Calculations on rhombohedral As2Te3 with HSE yield a computed minimum direct band gap of 0.60 eV. As measured, As2Te3 (C2/m) has a band gap of 0.43 eV. Calculations on NaSiO2(OH) [P21] with r²SCAN+rVV10 yield a volume of 11 Å³/atom. Calculations on RbAlTe2 [C2/c] with GGA-PBE yield a net magnetic moment μ of 0.0 Bohr magnetons per atom. With r²SCAN, we obtain for BeGa2S4 [I-42m] a volume of 19 Å³/atom. With r²SCAN, we obtain for CaPdAs [P-6m2] (no spin) an incompressibility of 75 GPa. With r²SCAN, we obtain for HfMoAs [Pnma] a formation energy from the elements of -0.6 eV per atom. With r²SCAN, we obtain for Gd4Cd2As5 [P-3m1] an elastic shear modulus of 42 GPa and a Young's modulus (Y) of 106 GPa. With r²SCAN+U+V, we obtain for AgMnF3 [I4/mcm] (element: Mn) a mean r2SCAN linear-response U of 5.03 eV and a r2SCAN linear-response inter-site V averaged over the ligands of 1.16 eV. Calculations on K4HgP2 [R-3m] with HSE yield a volume of 36 Å³/atom. In the lab, it shows a volume of 35.78 Å³/atom (diffraction). With r²SCAN, we obtain for KMgSb [P4/nmm] a net magnetic moment μ of 0.0 Bohr magnetons per atom. Calculations on RbLuTiO4 [P4/nmm] with GGA-PBE yield a formation energy from the elements of -2.9 eV per atom. Calculations on LiB2O2N [I-4m2] with derived from r²SCAN and from AFQMC on cohesion (with the RPA's size correction) yield a volumetric cohesive energy from auxiliary-field quantum Monte Carlo of 0.910 eV/Å³. Calculations on Ca5Sb3As [P63/mcm] with r²SCAN yield a volume of 29 Å³/atom. Calculations on ZrWC2 [Pnma] with r²SCAN yield a net magnetic moment μ of 0.0 Bohr magnetons per atom. With r²SCAN, we obtain for NbMo2CoB3 [Cmcm] a crystallographic density Dx of 8.50 g cm⁻³, an E_compound − E_competing phases of 12 meV per atom, an energy of cohesion of 6.42 eV per atom and a D(EF) of 0.45 per eV per atom. Calculations on Mg3CoO4 [Pm-3m] with PBE+U yield a formation energy from the elements of -2.5 eV per atom. Calculations on Y3O4Cl [R-3m] with r²SCAN+rVV10 yield a computed band gap Eg of 4.6 eV. With r²SCAN, we obtain for RbCuI2 [I-4m2] a volume of 35 Å³/atom. Calculations on scheelite-type RbTcO4 [I41/a] with r²SCAN yield a crystallographic density Dx of 3.66 g cm⁻³ and an energy of cohesion of 4.91 eV per atom. With r²SCAN+U, we obtain for colquiriite-type LiCaCrF6 a computed band gap Eg of 4.3 eV. With r²SCAN+U, we obtain for Ba3Ni2TaO9 [Cm] a crystallographic density Dx of 6.92 g cm⁻³ and an E_compound − E_competing phases of 38 meV per atom. Calculations on LiH2AsO4 [P1] with r²SCAN+rVV10 yield a net magnetic moment μ of 0.0 Bohr magnetons per atom. Calculations on MgZr5V4F30 [R-3] with r²SCAN+U yield a volume of 16 Å³/atom. With the Bethe-Salpeter equation (on r²SCAN's bands), we obtain for calcite-type MgCO3 a BSE binding energy of the lowest singlet exciton of 3.504 eV, an energy offset ΔE of the lowest optically bright exciton from the lowest singlet state of 1327 meV and an E(S1) − E(T1) of 352.6 meV.